B1 Ge1 Li1 O4 in I4̄, #82; SevenNet-l3i5+D3(BJ) (machine-learned potential); mean atomic volume: 10.1 Å³/atom; vs expt.: volume = 9.99 Å³/atom (diffraction)
HfN in P-6m2; DFT-PBEsol; mean atomic volume: 11.8 Å³/atom; vs expt.: HfN (Fm-3m): volume = 11.53 Å³/atom (diffraction)